Within r²SCAN+rVV10 with HSE06 band edges, a BiOCl/MoₓW₁₋ₓS₂ (x = 0.5) van der Waals heterostructure is found to have a conduction band offset (BiOCl relative to Mo₀.₅W₀.₅S₂) of -0.663 eV.
transjordanite (Ni₂P) was studied in DFT (r2SCAN), where its net magnetization equals 0.0 μB/atom.
a HfS₂/GaS van der Waals heterostructure was studied in HSE06 with r²SCAN's spin-orbit shift, where its calculated bandgap of GaS equals 3.30 eV and its calculated bandgap of HfS₂ equals 2.01 eV.
Within r²SCAN+rVV10 with HSE06 band edges, orthorhombic Ca₂Ga₂O₅ (010) covered by fluorite-type NiSi₂ (110) (remark: this method failed a lab check: a barrier's change between two metals on one substrate) is found to have an electron Schottky barrier of 0.960 eV and a hole Schottky barrier of 3.05 eV.
R-3m NaHoS2(0001) on Immm Rb2PtS2(011) was studied in r²SCAN+rVV10, where its work of separation (WoS) equals 0.767 J/m2, its shortest interfacial contact distance equals 2.70 angstrom and its interface dipole equals -0.451 eV.
Within r²SCAN+rVV10 with HSE06 band edges, the PbFCl-type BaHBr (101)/rhombohedral BaTiO₃ (112̄0) interface is found to have a valence band offset (BaHBr relative to BaTiO₃) of 1.16 eV and a conduction band offset (BaHBr relative to BaTiO₃) of 1.58 eV.
2H-WSe₂ (P6₃/mmc) was studied in r²SCAN+rVV10, where its average volume per atom equals 21 Å3/atom. As measured, WSe2 (P63/mmc) has a volume of 20.15 Å³/atom (diffraction).
Within r²SCAN+rVV10 with HSE06 band edges, the orthorhombic TaVO₅ (100)/fluorite CaF₂ (111) interface is found to have a valence band offset (TaVO₅ relative to CaF₂) of 1.12 eV and a conduction band offset (TaVO₅ relative to CaF₂) of -4.88 eV.
a ZrNCl/ZrSe₂ van der Waals heterostructure was studied in r²SCAN+rVV10, where its interlayer binding energy per unit area equals 12.5 meV/Å², its d_interlayer equals 3.39 angstrom and its interface dipole equals -0.0781 eV.
Within HSE06 + spin-orbit coupling, the interface of AlAs₁₋ₓPₓ (x = 0.3125) with GaP grown on Al₀.₁₂₅Ga₀.₈₇₅P(001) is found to have a conduction band offset (GaP relative to AlAs₀.₆₈₇₅P₀.₃₁₂₅) of 0.534 eV, a valence band offset (AlAs₀.₆₈₇₅P₀.₃₁₂₅ relative to GaP) of -0.0741 eV, a calculated bandgap of AlAs₀.₆₈₇₅P₀.₃₁₂₅ of 1.75 eV and a calculated bandgap of GaP of 2.21 eV.
an In2Se3-down/MgPSe₃ van der Waals heterostructure was studied in r²SCAN+rVV10, where its interlayer binding energy per unit area equals 11.8 meV/Å², its d_interlayer equals 3.61 angstrom and its interface dipole equals 0.0291 eV.
tetragonal HfH₂ (112) on top of trigonal AlPO₄ (0001) was studied in r²SCAN+rVV10, where its shortest interfacial contact distance equals 2.02 angstrom and its interface dipole equals -2.57 eV.
hexagonal AlN (112̄0) on top of hexagonal BaNiO₃ (101̄0) was studied in r²SCAN+rVV10, where its work of separation (WoS) equals 1.01 J/m2, its shortest interfacial contact distance equals 1.95 angstrom and its interface dipole equals 2.66 eV.
the cubic CdS (110)/tetragonal InGaAs₂ (100) [zincblende (110)] interface was studied in r²SCAN+rVV10 with HSE06 band edges, where its valence band offset (CdS relative to InGaAs₂) equals -1.42 eV and its conduction band offset (CdS relative to InGaAs₂) equals 0.127 eV.
AlAs (110) covered by WGe₂ was studied in r²SCAN with HSE06 band edges (remark: this method failed a lab check: a barrier's change between two contacts on one III–V crystal; this method failed a lab check: a barrier's change between two nitrides or other such compounds on Si or Ge), where its electron Schottky barrier equals 0.962 eV and its hole Schottky barrier equals 1.03 eV.
P6/mmm La10Si8O3(10-10) on P4/mbm Hf3Si2(100) was studied in r²SCAN+rVV10, where its work of separation (WoS) equals 2.40 J/m2, its shortest interfacial contact distance equals 2.36 angstrom and its contact potential difference Φ(La₁₀Si₈O₃) − Φ(Hf₃Si₂) equals -0.451 eV.
ScZr₂In (I4/mmm) (partner: Al(001), face: (1 1 2)) was studied in DFT (r2SCAN), where its work of adhesion W_ad on Al(001) (r2SCAN) equals 2.60 J/m2, its wetting ratio W_ad/2γ with Al(001) (r²SCAN) equals 1.211 and its r2SCAN interface energy with Al(001) equals -0.09 J/m2.
Within DFT (r2SCAN), Cd₃Ti on amorphous HfO₂ (remark: a learned potential made the glass) is found to have a work function of the separated electrode of 3.52 eV and an unrelaxed W_sep of 1.67 J/m2.
Within r²SCAN with HSE06 band edges, Sb on InP(001) (remark: this method failed a lab check: a barrier's change between two contacts on one III–V crystal; this method failed a lab check: a barrier's change between two nitrides or other such compounds on Si or Ge) is found to have an electron Schottky barrier of 0.490 eV and a hole Schottky barrier of 0.846 eV.
Within r²SCAN+rVV10 with HSE06 band edges, As (0001)/WSSe monolayer (S side down) (remark: this method failed a lab check: a barrier's change between two contacts, against spectra) is found to have an electron Schottky barrier of 0.352 eV and a hole Schottky barrier of 1.58 eV.
Within r²SCAN+rVV10 with HSE06 band edges, monoclinic BiVO₄ (111̄) covered by tetragonal TiH₂ (101) (remark: this method failed a lab check: a barrier's change between two metals on one substrate) is found to have an electron Schottky barrier of 0.350 eV and a hole Schottky barrier of 2.79 eV.
the cubic SrO (100)/hexagonal CdSe (101̄0) interface, coincidence cell 2 was studied in r²SCAN+rVV10 with HSE06 band edges, where its valence band offset (SrO relative to CdSe) equals -0.516 eV and its conduction band offset (SrO relative to CdSe) equals 2.80 eV.
Fm-3m Cs2ZrCl6(111) on R-3m Bi2Te3(0001) was studied in r²SCAN+rVV10, where its work of separation (WoS) equals 0.185 J/m2, its shortest interfacial contact distance equals 3.81 angstrom and its interface dipole equals -0.194 eV.
Mo0.5W0.5Se2 on WSe2 was studied in r²SCAN+rVV10, where its interlayer binding energy per unit area equals 17.5 meV/Å², its d_interlayer equals 3.54 angstrom and its interface dipole equals 0.0298 eV.